Crystal, Space group, Case, Functional, Remark, Mean atomic volume [A^3/atom], experiment
HfTi2Au9, P-3m1, -, r2SCAN+D3(BJ), -, 17.6, -
rutile WO2, P42/mnm, -, DFT (PBEsol), -, 10.9, WO2 (P21/c): volume 11.09 Å³/atom (diffraction)
orthorhombic InAl3P3As, Pmm2, -, DFT (r2SCAN), -, 22.3, -
tetragonal MnFe2Co3, P4/mmm, -2.4% biaxial strain in the (110) plane, MEAM (force field), -, 11.2, -
Pt5AgP, P4/mmm, -, DFT (r2SCAN), -, 15.5, -
rhombohedral ScInSb2S6, R3m, -3% biaxial strain in the (0001) plane, r2SCAN+rVV10, -, 22.3, -
GaAlNP, R3m, +1% biaxial strain in the (0001) plane, DFT-LDA, -, 15.4, -
Au5Cu4, I4/mmm, -, EAM (force field), doubtful: it relaxed to a cell whose proportions differ from the given one's by over 8%, 14.8, -
tetragonal CaSn2Bi, P4/mmm, -, hybrid DFT (HSE06), -, 28.3, -
rhombohedral Ga4AlAs5, R3m, -, DFT (r2SCAN), -, 22.8, -
monoclinic BaNbP2O8, C2/m, +1.5% uniaxial strain along [100], hybrid DFT (HSE06), -, 14.9, -
tetragonal AgGaAl5, P4/mmm, -, DFT (PBEsol), -, 17.5, -